Experiment gives GeO2 (rutile, P42/mnm) a highest zone-centre phonon of 870 cm⁻¹ (B2g Raman). We ran B3LYP on GeO₂ (space group C2/m, #12) (remark: without LO-TO splitting) and found that its ω_max(Γ) is 815 1/cm.

When AgSbS2 (space group Cm) is calculated with HSE (remark: without LO-TO splitting), the ω_max(Γ) is 307 1/cm.

When MgAl₂HfN₄ (space group Pc, #7) is calculated with r²SCAN (remark: without LO-TO splitting), the ω_max(Γ) is 782 1/cm.

We ran r²SCANh on LiNb(BO3)2 (space group R-3) (remark: without LO-TO splitting) and found that its ω_max(Γ) is 1232 1/cm.

When Na₄YSb₃Se₈ (space group R-3m, #166) is calculated with r²SCAN (remark: without LO-TO splitting), the ω_max(Γ) is 203 1/cm.

When HfTi2O6 (space group Pbcn) is calculated with HSE (remark: without LO-TO splitting), the ω_max(Γ) is 837 1/cm.

When Cs₂Sn₅Si₃B₁₆N₁₆F₂₄ (space group P1, #1) is calculated with HSE (remark: without LO-TO splitting), the ω_max(Γ) is 1551 1/cm.

We ran HSE on Li3Nb5O14 (space group R3) (remark: without LO-TO splitting) and found that its ω_max(Γ) is 951 1/cm.

When Cs5Ta2Nb3O10F10 (space group I4/m) is calculated with r²SCAN (remark: without LO-TO splitting), the ω_max(Γ) is 950 1/cm.

We ran r²SCAN on RbNbO3 (space group Cc) (remark: without LO-TO splitting) and found that its ω_max(Γ) is 843 1/cm.

We ran r²SCAN+U on AlCrV2O8 (space group C2/m) (remark: without LO-TO splitting) and found that its ω_max(Γ) is 967 1/cm.

We ran HSE on Ti₅WO₁₃ (space group C2, #5) (remark: without LO-TO splitting) and found that its ω_max(Γ) is 993 1/cm.

We ran r²SCAN on Sc₃Cu₃Sb₄ (space group I-43d, #220) (remark: without LO-TO splitting) and found that its ω_max(Γ) is 238 1/cm.

We ran r²SCANh on CaGeO₃ wollastonite (remark: without LO-TO splitting) and found that its ω_max(Γ) is 963 1/cm.

We ran r²SCAN+U on Na₄CaFe₃(PO₄)₄ (space group P2/m, #10) (remark: without LO-TO splitting) and found that its ω_max(Γ) is 1155 1/cm.

We ran r²SCAN+U on CuBe2AlO4 (space group P-3m1) (remark: without LO-TO splitting) and found that its ω_max(Γ) is 1003 1/cm.

When AlBN₂ (space group P2, #3) is calculated with r²SCAN (remark: without LO-TO splitting), the ω_max(Γ) is 1530 1/cm.

When TiSnO3 (R-3) is measured, the highest zone-centre phonon is 706 cm⁻¹ (powder, 300 K, Raman). We ran r²SCANh on ilmenite-type TiSnO₃ (remark: without LO-TO splitting) and found that its ω_max(Γ) is 721 1/cm.

When Mn₄Sb₂S₇ (space group P-1, #2) is calculated with r²SCAN+rVV10 (remark: without LO-TO splitting), the ω_max(Γ) is 308 1/cm.

We ran r²SCAN on MgBeSiO₄ (space group Pnma, #62) (remark: without LO-TO splitting) and found that its ω_max(Γ) is 1028 1/cm.

When MgZnIn₄Ge₂N₈ (space group P-4, #81) is calculated with r²SCANh (remark: without LO-TO splitting), the ω_max(Γ) is 734 1/cm.

We ran r²SCAN on Pr₂HfAs₂F₄ (space group P-3m1, #164) (remark: without LO-TO splitting) and found that its ω_max(Γ) is 423 1/cm.

We ran r²SCAN on Sr2Ti5O12 (space group Amm2) (remark: without LO-TO splitting) and found that its ω_max(Γ) is 756 1/cm.

In experiments on BaTiO3 (R3m), the highest zone-centre phonon is 522 cm⁻¹ (single crystal, Raman scattering). When rhombohedral BaTiO₃ (space group R3m, #160) is calculated with r²SCAN (remark: without LO-TO splitting), the ω_max(Γ) is 541 1/cm.